First-principles data

We ran DD-r2SCANH with spin-orbit coupling on xenotime yttrium(III) phosphate (I4<sub>1</sub>/amd, tetragonal) and found that its calculated energy band gap is 9.74 eV. Measurements on YPO4 (I41/amd) find an optical gap of 8.55 eV (powder, 7 K, exciton peak in VUV luminescence excitation spectrum).

We ran r2SCAN on ErCu4Hg (F-43m) and found that its elastic shear modulus is 56 GPa and its E is 145 GPa.

When the (10-11) surface of Cr3Mn3Ni16Si7 (R3m) is calculated with r2SCAN, the E<sub>surf</sub> is 2.07 J/m2.

When a (111) slab of monoclinic Ca<sub>2</sub>Pt<sub>2</sub>Ge (C2/c, monoclinic) is calculated with r2SCAN, the vacuum work function is 2.61 eV.

When YCrTeO6 (P-31c) is calculated with HSE06, the calculated smallest valence-to-conduction band separation at the same k-point is 4.77 eV, the D<sub>calc</sub> is 5.51 g cm⁻³ and the energy above the convex hull of competing phases is -22 meV per atom.

When orthorhombic Y<sub>3</sub>Pt<sub>2</sub>Ga<sub>9</sub> (Immm, orthorhombic) is calculated with r2SCAN, the mean atomic volume is 18.3 A^3/atom.

We ran spin-polarised G0W0 from HSE06 on ScV2O6 (Cm) (start: HSE06) and found that its height of the lowest empty d state above the conduction band bottom from one-shot GW on top of HSE06 is 0.00 eV.

When VAs2 (C2/m) is calculated with r2SCAN, the negative of the reaction energy for N<sub>2</sub> uptake is 2.79 eV per molecule and the first-step gravimetric N<sub>2</sub> capacity is 7.0 %.

We ran G0W0 from HSE06 with spin-orbit coupling on cubic Li<sub>2</sub>AgBi (F-43m, cubic) and found that its signed inversion gap at the G0W0 level (negative when bands are inverted) is -1.13 eV and its class margin from G₀W₀ quasiparticle energies is 1.13 eV.

When full-Heusler Ru<sub>2</sub>TiGe is calculated with r2SCAN, the net magnetization is 0.00 μB per atom.

We ran r2SCAN on monoclinic BaBeSiO<sub>4</sub> (Cm, monoclinic) and found that its formation energy from the elements is -3.18 eV atom⁻¹.

When Mn3Fe2Si3 (P63/mcm) is calculated with r2SCAN (remark: not an altermagnet), the spin polarisation of the current along its most favourable direction is 0.00 %, the maximum altermagnetic spin splitting is 0.00 eV and the average altermagnetic spin splitting is 0.000 eV.